First-principles data

- brownmillerite dicalcium aluminate: MPB, on r²SCAN with the gap of HSE06 min. wavelength for anomalous dispersion (negative β$_2$) in a waveguide 591 nm
- copper molybdate-III: HSE06, on the structure from r²SCAN, of the electrons alone, at long wavelengths refractive index n 2.295, double refraction 0.284
- CsTmS$_2$ (space group R-3m), (0001) facet: r²SCAN+rVV10 surface formation energy 0.57 J/m²
- Ag$_2$CdGeTe$_2$Se$_2$ (space group C2): hybrid DFT (HSE06) calculated direct band gap 0.72 eV
- Ta$_5$B$_6$ (space group Cmmm): DFT (r2SCAN) mean atomic volume 10.6 Å³/atom [measured: volume = 10.61 Å³/atom (diffraction)]
- Sc$_5$SbSe$_4$ (space group R-3m): r²SCAN+rVV10 density 5.22 g/cc, decomposition energy (negative if stable) 37 meV/atom, atomisation energy per atom 5.15 eV atom⁻¹, density of states at the Fermi energy 0.53 per eV per atom
- CsCu$_5$Se$_3$ (space group Pmma): HSE06 with spin-orbit coupling, on the junction's k-mesh calculated energy gap E$_g$ of the crystal forming the junction (spin-orbit interaction included) 0.95 eV
- CaPrSi$_3$ (space group Cmcm), (131) facet: DFT (r2SCAN) surface formation energy 0.73 J/m²
- AcGe3 (space group P63/mmc): DFT (r2SCAN) G 32 GPa, Young's modulus of elasticity 83 GPa
- CrMnAs2 (space group Pmn21): OFR2 net magnetization 0.26 μ_B/atom
- argyrodite (Ag$_8$GeS$_6$), (011) facet: DFT (r2SCAN) surface formation energy 0.37 J/m²
- K$_2$Mg$_2$Si$_2$O$_7$ (space group P-31m): DFT (r2SCAN) formation energy per atom -2.83 eV atom⁻¹
- Cu$_2$Zn$_3$(AsO$_4$)$_4$ (space group P1): perturbation theory (r²SCAN+U) ε$_∞$ (AMSET input) 5.0
- barium hexagallate (space group P6$_3$mc): DFT (r2SCAN) formation energy per atom -2.17 eV atom⁻¹
- Ca$_4$Nb$_2$O$_9$ (space group P-3c1): DFT (r2SCAN) net magnetization 0.00 μ_B/atom
- BiTeO$_4$ (space group Cc): r²SCAN+rVV10 static dielectric constant ε$_0$ 32.4 [measured: BiTeO4 (phase not stated): static permittivity = 39 (ceramic, microwave frequency, sintered in oxygen)]
- rock-salt CaO (space group Fm-3m): r²SCANh calculated energy band gap 5.08 eV [measured: band gap = 7.09 eV (rock-salt)]
- YCu$_4$Zn$_8$ (space group I4/mmm), (110) facet: DFT (r2SCAN) surface formation energy 1.37 J/m²
- Nb$_4$Pd$_5$ (space group I4/mmm): DFT (r2SCAN) formation energy per atom -0.28 eV atom⁻¹
- Sr$_2$SnBi$_2$ (space group Cmc2$_1$): r²SCAN+rVV10 formation energy per atom -0.77 eV atom⁻¹
- Zr3Si (space group P42/n), compare: mixture: BEEF-vdW formation energy calculated with the BEEF-vdW functional -0.568 eV atom⁻¹, Bayesian error estimate for the energy of formation (BEEF-vdW) 0.088 eV atom⁻¹, spread of ΔE = E − E(competing-phase mixture) 19 meV/atom, fraction of ensemble samples in which its formation from the competing phases is energetically favourable 15 % [measured: formation enthalpy = -52 kcal/mol (single crystal, 298.15 K)]
- Rb$_3$CuTe$_2$ (space group R-3c): Kwant, on bands from HSE06 with spin-orbit coupling (remark: or less) peak tunnelling current density under forward bias -6 log₁₀ of A/cm²
- Cs$_2$I$_3$O$_8$(IO$_3$) (space group P6$_3$), (11-22) facet: DFT (r2SCAN) surface formation energy 0.33 J/m²
- double perovskite strontium nickel tungstate (space group I4/m): HSE06, on the structure from r²SCAN+U optical dielectric constant 4.35
- YAuAl$_2$ (space group Cmcm): DFT (r2SCAN) r.m.s. velocity on the Fermi surface 6.26 10⁵ m/s, ω$_p$ (E ∥ a) 3.50 eV, unscreened plasma frequency along b 3.83 eV, ω$_p$,c 3.65 eV
- MgZn$_3$S$_4$ (space group P-43m): DFT (r2SCAN) κ$_L$ along the highest-κ direction at 300 K (r2SCAN, BTE) 18.99 W/m·K
- AgCu2SbTe4 (space group I-4): HSEsol mean atomic volume 28.6 Å³/atom
- SrCoF$_5$ (space group P2$_1$/c): r²SCAN+U formation energy per atom -3.07 eV atom⁻¹
- Hf$_3$Ir (space group I-42m): DFT (r2SCAN) r.m.s. velocity on the Fermi surface 1.60 10⁵ m/s, ω$_p$ (E ∥ a) 1.56 eV, unscreened plasma frequency along b 1.56 eV, ω$_p$,c 2.18 eV
- Nb$_4$W$_5$ (space group I4/mmm): DFT (r2SCAN) net magnetization 0.00 μ_B/atom
- PbPdBr$_6$ (space group C2/c), (10-1) facet: DFT (r2SCAN) surface formation energy 0.16 J/m²
- RbIr$_4$Sb$_{12}$ (space group Im-3), (100) facet: DFT (r2SCAN) surface formation energy 0.75 J/m²